{"compound": "ZnGeCl6", "space_group": "C2, #5", "system": "two-dimensional structure, 1-layer", "method": "r2SCAN+D3(BJ)", "calculated minimum vertical band gap [eV]": 3.122}
{"compound": "β-silicon nitride(0001) surface", "space_group": "P63/m, #176", "system": "slab thickness = 5.8 Å", "method": "PW91", "calculated minimum vertical band gap [eV]": 2.366, "expt.": "bulk Si3N4 (cubic spinel, Fd-3m): band gap 4.8 eV (powder, soft X-ray absorption and emission spectroscopy)"}
{"compound": "AlInCu2O4", "space_group": "P-3m1, #164", "method": "DFT-LDA", "calculated minimum vertical band gap [eV]": 1.370}
{"compound": "SnPbS2(11-20) surface", "space_group": "R-3m, #166", "system": "slab thickness = 8.4 Å", "method": "HSEsol", "calculated minimum vertical band gap [eV]": 1.790}
{"compound": "1T-hafnium disulfide", "system": "two-dimensional structure, 5-layer stack", "method": "PBE0@PBE", "calculated minimum vertical band gap [eV]": 3.519}
{"compound": "In4TeSeS2", "space_group": "Cm, #8", "system": "two-dimensional structure, 1-layer", "method": "HSE06@PBE", "calculated minimum vertical band gap [eV]": 2.041}
{"compound": "YCuOS(11-20) surface", "space_group": "R3m, #160", "system": "slab thickness = 7.6 Å", "method": "WC", "calculated minimum vertical band gap [eV]": 1.825}
{"compound": "zinc blende SnGe(110) surface", "system": "8.8 Å thick hydrogen-passivated film", "method": "GGA-PBE", "calculated minimum vertical band gap [eV]": 0.539}